Computed values

r2SCAN+D3(BJ) run on C4H11NO2 (P21/c) finished: cell volume per atom = 7.5 Å3/atom [experiment: volume 7.95 Å³/atom (200 K, diffraction)]
r²SCAN run on Na3CrCl6 (P-31c) finished: cell volume per atom = 24.1 Å3/atom